Calculated properties

formula & symmetry & theory & remark & volume [Å³ per atom] & measured \\
\hline
In5As2Sb3 & R3m & BEEF-vdW & - & 34.5 & - \\
GaAlO3 & R3m & PBEsol+D3 & - & 10.4 & - \\
Al2PdV & P4/mmm & HISS & - & 14.0 & - \\
VAu2 & Immm & vdW-DF-cx & not the ground state; doubtful: it relaxed to a cell whose proportions differ from the given one's by over 8% & 16.3 & VAu2 (Cmcm): volume = 15.93 Å³/atom (diffraction) \\